Compound, Symmetry, System, Functional, Remark, Theoretical Eg [eV], measured
hexagonal Zr3Ta3Si2Ge, "P-62m, hexagonal", -, PBEsol, -, 0.00, -
CsNaMgO2, C2/c, "(110) surface, 10.0 Å film", HSE06, -, 2.37, -
rhombohedral Ta2VMo3, "R-3m, rhombohedral", -, r²SCAN+SOC, -, 0.00, -
tetragonal BaHAt, "P4/nmm, tetragonal", "(100)-oriented surface, 14.2 Å slab", HSE06, -, 3.57, -
RhPdNiAl, F-43m, "(110) surface, 8.4 Å film", HSE06, -, 0.00, -
CaCo2P2, P4/nmm, -, r2SCAN, -, 0.00, -
tetragonal TiAu4, "I4/m, tetragonal", "(101)-oriented surface, 16.9 Å slab", HSE06, -, 0.00, -
rhombohedral Po2Bi2S, "R-3m, rhombohedral", -, HSEsol, -, 0.17, -
tetragonal Ba2Se3, "I41md, tetragonal", "(110)-oriented surface, 10.7 Å slab", HISS+SOC, -, 2.35, -
orthorhombic Fe5Al3, "Cmmm, orthorhombic", -, r2SCAN, doubtful: it relaxed to a cell whose proportions differ from the given one's by over 8%, 0.00, -
HfCo6Zn5, Cmmm, "(010) surface, 12.2 Å film", PBEsol, -, 0.00, -
tetragonal Cu3SbSe4, "I-42m, tetragonal", -, HSE06, doubtful: the result may owe much to the strain of another method's geometry, 0.00, "band gap 0.31 eV (300 K, reported gaps scatter widely, probably defects, absorption)"
trigonal Sb2Te3, "P-3m1, trigonal", -, r²SCAN+D3(BJ), -, 0.43, "Sb2Te3 (tetradymite, R-3m): band gap 0.3 eV (298 K)"
monoclinic GaAlB2P4, "Cm, monoclinic", "(010)-oriented surface, 3.5 Å slab", HSE06, -, 2.28, -
tetragonal SrNbNO2, "I4cm, tetragonal", "(100)-oriented surface, 5.5 Å slab", PBEsol, -, 2.12, "bulk SrNbNO2 (alloy, I4/mcm): band gap 1.9 eV (optical absorption edge)"
Ti4TaRu, C2/m, -, r²SCAN+D3(BJ)+SOC, -, 0.00, -
monoclinic Pt2Pd8Bi, "C2/m, monoclinic", "(100)-oriented surface, 6.9 Å slab", HSEsol, -, 0.00, -
tetragonal CdSiN2, "I-42d, tetragonal", -, HSE06, -, 3.04, -
tetragonal V2Ir3Zn, "P4/mmm, tetragonal", -, HSE06, -, 0.00, -
tetragonal Rb2TlFeO4, "I-4, tetragonal", -, evGW0@r²SCAN, not the ground state, 1.68, -
hexagonal LaNbSi3, "P63/mmc, hexagonal", "(11-20)-oriented surface, 12.4 Å slab", r2SCAN, -, 0.00, -
orthorhombic CaNiGa4, "Pmma, orthorhombic", -, HSE06, -, 0.00, -
orthorhombic ZnSnO3, "Pnc2, orthorhombic", -, HSE06, -, 2.75, "ZnSnO3 (R-3): optical gap 3.7 eV (at an unstated temperature, by optical absorption)"
hexagonal LaPtPdIn, "P-6m2, hexagonal", -, r²SCAN+SOC, -, 0.00, -